{"compound": "NiCu6Al", "space_group": "R-3m", "method": "SevenNet-l3i5 (machine-learned potential)", "elastic constant C11 [GPa]": 224.0, "elastic constant C12 [GPa]": 114.9, "elastic constant C13 [GPa]": 83.63, "elastic constant C33 [GPa]": 257.2, "elastic constant C44 [GPa]": 24.94}
{"compound": "Ta2CrC3", "space_group": "Immm", "system": "+2% (001) biaxial strain", "method": "MACE-MPA-0 (machine-learned potential)", "volume [Å³ per atom]": 11}
{"compound": "ordered Si0.5Ge0.5", "space_group": "Pmm2", "system": "+3% (001) biaxial strain", "method": "DFT (LDA)", "lowest optical phonon at the zone centre (negative if imaginary) [cm⁻¹]": 74.93}
{"compound": "Si2GeO6", "space_group": "C222", "system": "+1.5% (001) biaxial strain", "method": "DFT-PBEsol", "calculated band gap [eV]": 4.5}
{"compound": "Zn2GeSiN4", "space_group": "Pc", "system": "+3% biaxial (010) strain at constant perpendicular cell length", "method": "HSE06@PBE", "calculated band gap [eV]": 3.6}
{"compound": "β-GaCo", "method": "DFT-PBE", "volume [Å³ per atom]": 12, "experiment": "volume 11.98 Å³/atom (diffraction)"}
{"compound": "antifluorite dimagnesium plumbide", "system": "P = 2 GPa", "method": "DFT-HSE06", "calculated smallest direct gap [eV]": 0.955}
{"compound": "KScHf2O6", "space_group": "Amm2", "method": "DFT-PBE", "volume [Å³ per atom]": 14}
{"compound": "Sn2SeCTe5", "space_group": "P3m1", "system": "P = 2 GPa", "method": "DFT-r2SCAN", "remark": "doubtful", "density of states within about 0.2 eV of the Fermi level [states/eV per atom]": 0.208}
{"compound": "hexagonal-diamond Ge", "space_group": "P63/mmc", "method": "DFT-r2SCAN", "remark": "doubtful: so small a gap may close between the k-points", "calculated band gap [eV]": 0.1}
{"compound": "ordered InP0.5As0.5", "space_group": "P-4m2", "system": "+2.4% shear, axes [110] and [001]", "method": "GFN1-xTB (tight binding)", "remark": "without LO-TO splitting", "top optical phonon [cm⁻¹]": 328}
{"compound": "Ge4AlInN2", "space_group": "P-6m2", "method": "DFT-PBEsol", "energy of formation [eV per atom]": 0.2}